Calculations on cubic intermetallic VMnRuAl (F4̄3m, #216) with DFT (r2SCAN) yield a volume of 12.9 Å³ per atom.

Calculations on trigonal intermetallic MgHf₂Pd₃ (P3̄m1, #164) with DFT (r2SCAN) yield a states at Fermi level with spin-orbit coupling of 0.59 per eV per atom.

With DFT (r2SCAN), we obtain for orthorhombic intermetallic CaAu₁₀Al₂ (Fmmm, #69) a unscreened plasma energy of free electrons of 5.02 eV, a least unscreened plasma energy over polarisations of 4.66 eV, a plasmonic quality −ε1/ε2 at 633 nm of 0.97, a sunlight absorbed by an opaque piece of 26 %, a daylight through a 10 nm film of 28 % and a width of hyperbolic range of 0.00 eV.

With r²SCAN+rVV10, we obtain for Cr2S2BrCl (Pmm2) a nearest neighbours (Cr–Cl) of 2.37 Å, a nearest neighbours (Cr–S) of 2.38 Å and a nearest neighbours (Cr–Br) of 2.49 Å.

Calculations on Mg7Si8O22(O2) (C2/m) with DFT (r2SCAN) yield a gap slope with pressure of -2.8 meV/GPa, a computed gap slope with log volume of 0.25 eV, a computed least direct gap slope with log volume of 0.25 eV and a hydrostatic bulk modulus of 89.3 GPa.

With r²SCAN+U, we obtain for triclinic SrV(PO₄)₂ (P1̄, #2) a mean Bader charge (Sr) of 1.73 e, a mean Bader charge (V) of 2.22 e, a mean Bader charge (P) of 3.85 e and a mean Bader charge (O) of -1.46 e.

With r²SCAN+rVV10, we obtain for alpha-MnTe (P63/mmc) an energy above hull of 12 meV/atom, a cohesive energy of 3.54 eV/atom, a density of 6.31 g/cm³ and a formation energy with spin-orbit coupling of -0.546 eV/atom. As measured, it has a cohesive energy of 585 kJ/mol (heats of formation), a density of 6 g/cm³ (hexagonal, 298 K) and a formation enthalpy of -111.3 kJ/mol, or -0.5768 eV/atom (powder, 298 K, calorimetry).

With r²SCAN+rVV10, we obtain for TlRhUSe3 (Cmcm) a mean Bader basin volume (Tl) of 27.9 Å³, a mean Bader basin volume (Rh) of 19.0 Å³, a mean Bader basin volume (U) of 19.2 Å³ and a mean Bader basin volume (Se) of 27.1 Å³.

Calculations on tetragonal cobalt manganese nitride CoMn₃N₄ (I4̄2m, #121) with DFT (r2SCAN) yield a Curie temperature of 996 K and a mean field temperature of 1540 K.

With DFT (r2SCAN), we obtain for orthorhombic intermetallic Zr₃RhGa₃ (Cmcm, #63) an energy of formation of -0.73 eV per atom.

Calculations on tetragonal potassium lithium manganese oxide K₁₁LiMn₄O₁₆ (I4̄2m, #121) with r²SCAN+U shifted to the HSE06 gap yield a refractive index at long wavelengths of 1.76, an electronic permittivity of 3.09, a refractive index at 589 nm of 1.80, a birefringence at long wavelengths of 0.001, a birefringence at 589 nm of 0.002 and a Abbe number of 22.

With r²SCAN+U, we obtain for monoclinic americium tantalum vanadium oxide Am₂TaVO₆ (P2₁/c, #14) a site moments (Am) of 5.80 μB and a site moments (V) of -2.12 μB.

Calculations on monoclinic strontium ruthenium silicide SrRuSi₂ (P2₁/m, #11) with DFT (r2SCAN) yield an absorption of a small sphere in water (400 to 700 nm) of 16 μm²/μm³ and an absorption of a small sphere in water (700 to 1350 nm) of 9.0 μm²/μm³.

Calculations on rhombohedral sodium lead manganese chloride Na₂PbMnCl₆ (R3, #146) with r²SCAN+U+rVV10 yield a field gradient Vzz (Pb) of 3.25 ×10²¹ V/m², a field gradient's asymmetry (Pb) of 0.01, a field gradient Vzz (Mn) of 0.152 ×10²¹ V/m², a field gradient's asymmetry (Mn) of 0.00, a quadrupole coupling size (Mn) of 1.21 MHz and a highest NQR line (Mn) of 0.363 MHz.

With r²SCAN+U, we obtain for β-BiFeO₃ an electrons per atom (filled shells, O 2p) of 5.1 and a band centre from the valence band top (filled shells, O 2p) of -2.92 eV.

With DFT (r2SCAN), we obtain for monoclinic rubidium ruthenium fluoride RbRuF₅ (C2/c, #15) an energy of formation of -2.37 eV per atom.

With DFT (r2SCAN), we obtain for rhombohedral magnesium scandium hafnium oxide MgSc₂HfO₆ (R3, #146) an elastic constant (C11) of 315 GPa, an elastic constant (C12) of 146 GPa, an elastic constant (C13) of 104 GPa, an elastic constant (C33) of 258 GPa, an elastic constant (C44) of 84.7 GPa and an elastic constant (C14) of 13.4 GPa.

With r²SCAN+rVV10, we obtain for tetragonal Sr₂Y₄Sb₃N₂ (I4/mmm, #139) an absorption of a small sphere in water (400 to 700 nm) of 8.7 μm²/μm³ and an absorption of a small sphere in water (700 to 1350 nm) of 4.3 μm²/μm³.

With DFT (r2SCAN), we obtain for triclinic copper molybdenum oxide CuMoO₄ (P1̄, #2) a bulk over shear modulus of 1.93, a longitudinal sound speed of 4.92 km/s, a transverse sound speed of 2.72 km/s, a mean sound speed of 3.03 km/s, a Debye temperature of 394 K and a minimum lattice thermal conductivity of 1.1 W/(m K).

Calculations on monoclinic vanadium selenide VSe₂ (C2/m, #12) with r²SCAN+rVV10 yield a field gradient Vzz (V) of -2.40 ×10²¹ V/m², a field gradient's asymmetry (V) of 0.51, a quadrupole coupling size (V) of 3.02 MHz, a highest NQR line (V) of 0.629 MHz, a field gradient Vzz (Se) of -9.33 ×10²¹ V/m² and a field gradient's asymmetry (Se) of 0.17.

Calculations on orthorhombic C₆H₁₂BNO₆ (C222₁, #20) with r²SCAN+rVV10 yield an energy above hull of 119 meV/atom, a cohesive energy of 4.70 eV/atom and a density of 1.51 g/cm³.

With DFT (r2SCAN), we obtain for CoNi12Ga3 (P4/mmm) a nearest neighbours (Co–Ni) of 2.46 Å, a nearest neighbours (Ni–Ni) of 2.46 Å and a nearest neighbours (Ni–Ga) of 2.49 Å.

Calculations on triclinic AgHgAt₂ (P1̄, #2) with r²SCAN+rVV10 yield an energy of formation of -0.16 eV per atom.

With r²SCAN+rVV10, we obtain for tetragonal intermetallic Sr₂Ag₄SnBi₃ (P4̄m2, #115) a field gradient Vzz (Sr) of 1.86 ×10²¹ V/m², a field gradient's asymmetry (Sr) of 0.36, a quadrupole coupling size (Sr) of 13.7 MHz, a highest NQR line (Sr) of 2.26 MHz, a field gradient Vzz (Sn) of -19.3 ×10²¹ V/m² and a field gradient's asymmetry (Sn) of 0.00.

With r²SCAN shifted to the HSE06 gap, we obtain for monoclinic Zr(C₂O₄)(OH)₂ (C2/c, #15) a refractive index at 589 nm (at 4° from c) of 1.67, a refractive index at 589 nm (along b) of 1.75 and a refractive index at 589 nm (nearly perpendicular to the bc plane) of 1.90.

Calculations on orthorhombic actinium copper zirconium nitride AcCuZr₂N₄ (Cmcm, #63) with r²SCAN + SOC yield a r2SCAN gap with the coupling of 0.32 eV.

With DFT (r2SCAN), we obtain for tetragonal intermetallic BaMg₉Ag₂ (I4₁/amd, #141) an absorption of a small sphere in water (400 to 700 nm) of 14 μm²/μm³ and an absorption of a small sphere in water (700 to 1350 nm) of 3.4 μm²/μm³.

Calculations on Pt4Cu5Ge (P-1) with DFT (r2SCAN) yield a volume of 13.4 Å³ per atom.

Calculations on Ba2YCoO5 (P21/c) with r²SCAN+U yield a mean electron mass of 22.00 electron masses.

With r²SCAN+rVV10, we obtain for triclinic TlInGe₂Cl₈ (P1̄, #2) a mean Bader charge (Tl) of 0.76 e, a mean Bader charge (In) of 1.72 e, a mean Bader charge (Ge) of 1.15 e and a mean Bader charge (Cl) of -0.60 e.

With hybrid DFT (HSE06), we obtain for Bi2MnIrO8 (Cmmm) a computed band gap of 0.00 eV.

Calculations on monoclinic C₆H₄Cl₃N (P2₁, #4) with r²SCAN+rVV10 yield an energy of formation of -0.14 eV per atom.